DFT results

At the PBEsol level, monoclinic ordered RuGe<sub>0.5</sub>Si<sub>0.5</sub> (space group P2<sub>1</sub>) (ε<sub>biax</sub> = +1.5% in the (001) plane) (remark: without LO-TO splitting) shows an ω<sub>max</sub>(Γ) of 420 cm^-1. According to PBE, monoclinic TiWTa<sub>2</sub> (space group C2/m) (C2/m configuration, 44% heteroatomic pairs) has an electronic density of states near the Fermi level (within about 0.4 eV) of 1.250 states/eV per atom. According to PBEsol, hexagonal ordered Ta<sub>0.5</sub>Nb<sub>0.5</sub>P (space group P-6) has an enthalpy of formation of -0.44 eV/atom. According to LDA, hexagonal SnMoS<sub>2</sub>Se<sub>2</sub> (space group P-6m2) (ε<sub>biax</sub> = +1% in the (0001) plane) has a softest optical mode frequency at q = 0 (negative if unstable) of 34.00 cm^-1. According to PET-MAD-S 1.6+D3(BJ) (machine-learned potential), trigonal ZrSnS<sub>2</sub>Se<sub>2</sub> (space group P3m1) (+1% [1-100] uniaxial strain) has a volume of 24.4 Å3/atom. According to PBE, monoclinic NbNiGe<sub>2</sub>Si<sub>2</sub> (space group C2) has an electronic density of states near the Fermi level (within about 0.2 eV) of 0.605 states/eV per atom. According to PBE, tetragonal SnCd<sub>2</sub>Se<sub>3</sub> (space group I4/mmm) (ε<sub>biax</sub> = -2.4% in the (100) plane) has a calculated energy band gap of 0.00 eV. According to GW (G0W0@PBE), γ-MgH<sub>2</sub> (input symmetry: Pca21, No. 29) has a calculated min. direct gap of 5.754 eV. According to PBEsol, hexagonal ordered Ba<sub>0.5</sub>Sr<sub>0.5</sub>MnO<sub>3</sub> (space group P-6m2) (moments aligned ferromagnetically) has a volume of 12.9 Å3/atom. According to PBE, trigonal ordered CuIn<sub>0.5</sub>Ga<sub>0.5</sub>O<sub>2</sub> (space group P-3m1) (ε<sub>biax</sub> = +2.4% in the (10-10) plane) (remark: without LO-TO splitting) has an ω<sub>max</sub>(Γ) of 641 cm^-1. At the SevenNet-0+D3(BJ) (machine-learned potential) level, demicheleite-(Cl) (BiSCl) (space group Pnma) (ε<sub>biax</sub> = +1% in the (001) plane) shows a volume of 25.3 Å3/atom. In experiments on unstrained BiSCl (Pnma), the volume is 25.79 Å³/atom (diffraction). At the GFN1-xTB (tight binding) level, a nanosheet of C (+1.2% in-plane biaxial strain) shows an E<sub>strain</sub> of 10.93 meV per atom and a mean in-plane 2D stress (positive = tensile) of 5.421 N/m. At the PBE level, monoclinic ordered Cd<sub>0.5</sub>Zn<sub>0.5</sub>O (space group Cm) (+1% [010] uniaxial strain) shows an a of 11.37 angstrom, a unit cell dimension b of 3.444 angstrom, a unit-cell parameter c of 5.982 angstrom, a density ρ of 6.045 g cm⁻³, a nearest-neighbor distance averaged over all atoms of 2.053 angstrom and a shortest center-to-vertex distance in the O coordination polyhedron of 1.985 angstrom. At the SCAN level, SrAg4Bi2 (space group R-3m) (remark: doubtful: it includes the strain energy of another functional's geometry) shows an enthalpy of formation of -0.24 eV/atom. At the PBE level, zinc-blende Si<sub>0.5</sub>Sn<sub>0.5</sub> shows a calculated energy band gap of 0.35 eV. According to PBE, rhombohedral PbTi<sub>2</sub>HfO<sub>6</sub> (space group R32) has a volume of 12.1 Å3/atom. According to LAK, Hf4ZrCN4 (space group Imm2) (-2.4% biaxial strain in the (001) plane, other dimensions held) has an electronic density of states near the Fermi level (within about 0.2 eV) of 0.258 states/eV per atom. At the PBEsol level, Sr2ZrHfO6 (space group I4/m) (-3% biaxial strain in the (110) plane) shows a volume of 13.0 Å3/atom. At the WC level, a sheet of PbCl2 (+1.5% biaxial strain in its plane) shows an E<sub>vac</sub> − E<sub>CBM</sub> of 4.31 eV. According to PBEsol, rhombohedral ordered Ga<sub>0.5</sub>Al<sub>0.5</sub>Sb (space group R3m) (ε<sub>biax</sub> = +1.2% in the (0001) plane) has a volume of 29.5 Å3/atom. At the rev-vdW-DF2 level, LiAuReCl6 (space group R3) shows an enthalpy of formation of -0.84 eV/atom. According to LDA, a nanosheet of ordered InSe<sub>0.5</sub>S<sub>0.5</sub> (remark: doubtful) has an E<sub>vac</sub> − E<sub>CBM</sub> of 4.72 eV. According to PBE, monoclinic RuCo<sub>2</sub>NiSi<sub>8</sub> (space group C2/m) (ε<sub>biax</sub> = +0.5% in the (010) plane) has a volume of 13.6 Å3/atom. According to PBE, Ba3HfTi2O9 (space group Amm2) (-1% uniaxial strain along [001]) has a calculated energy band gap of 2.22 eV.